Computed values

glaserite-type K3TmV2O8 was studied in r2SCAN meta-GGA, where its atomic volume equals 16.0 Å^3/atom. In the lab, K3TmV2O8 (P-3m1) shows a volume of 16.29 Å³/atom (293 K, diffraction). the Tm-Pd-Pt-Sn compound Tm2Pd3PtSn2 (R3m) was studied in GGA-PBE, where its atomic volume equals 19.2 Å^3/atom.